First-principles data

Crystal	Symmetry	Case	Theory	Result	experiment
ZnSc2O4	Fd-3m	-	r2SCAN	theoretical density 4.38 g/cm³; energy relative to competing phases 41 meV atom⁻¹; E<sub>coh</sub> per atom 6.17 eV/atom	-
Y<sub>2</sub>RhSi<sub>3</sub>	#191	-	r2SCAN	net spin moment 0.0 μB/atom	-
knock-on displacement of Tl in InP at a strain of −1%	-	-	PBEsol	formation energy E<sub>f</sub> of the Frenkel pair 4.69 eV; defect-pair relaxation volume V<sub>rel</sub> -10.6 Å³	-
alpha-sodium ferrite	-	-	r2SCAN+U	maximum atomic magnetic moment μ<sub>max</sub> 4.03 Bohr magnetons; saturation magnetization 0.00 T; magnetic energy difference ΔE = E<sub>other</sub> − E<sub>FM</sub> (lowest-energy other order) -1 meV per magnetic atom	saturation moment per atom 1.25 μB (in a saturating field, pulsed-field magnetization to 25 T); NaFeO2 (β, Pna21): ordered moment 4.2 μB (for Fe, 290 K)
WC-type MoN	P-6m2	(30-31) surface	r2SCAN+rVV10	γ<sub>surf</sub> 2.2 J/m2	-
4H-SiC, doped with 10^17.2 cm⁻³ Al, grown at 1200 °C with anion share 1	-	-	VASP (PBEsol with hybrid band edges)	log10 of the hole concentration in cm⁻³ 15.38; acceptor level above the valence band maximum 0.354 eV; μ − μ<sub>sat</sub> -0.724 eV	-
KBiF₄	P4/mmm	-	r2SCAN	ΔE<sub>f</sub> -2.8 eV/atom	-
SrLaSb	#139	-	r2SCAN	theoretical density 5.47 g/cm³; energy relative to competing phases 11 meV atom⁻¹; E<sub>coh</sub> per atom 3.82 eV/atom; electronic DOS g(E<sub>F</sub>) 0.68 per eV per atom	-
CuGaSe2, doped with 10^17 cm⁻³ Mg, grown at 950 °C with anion share 1 and copper share 0.7	-	-	VASP (PBEsol with hybrid band edges)	log10 of the hole concentration in cm⁻³ 18.46; μ − μ<sub>sat</sub> -1.17 eV	-
CaMgSn<sub>2</sub>O<sub>6</sub>	#146	-	r2SCAN+rVV10	net spin moment 0.0 μB/atom	-
CsLaRh₄As₄	P4mm	-	r2SCAN+rVV10	V/N 21 Å³/atom	-
Pd8P	P4/nmm	-	r2SCAN	theoretical E<sub>gap</sub> 0.0 eV	-